Calculated properties

compound & space group & system & theory & volume per atom [A^3/atom] & lab value \\
\hline
Zn$_3$P$_2$ & Pn-3m & - & GGA-PBEsol & 17.8 & Zn3P2 (P42/nmc): volume = 18.59 Å³/atom (diffraction) \\
LuGa$_3$ & Pm-3m & +3% uniaxial strain along [111] & GGA-PBE & 19.0 & unstrained LuGa3 (Pm-3m): volume = 18.11 Å³/atom (diffraction) \\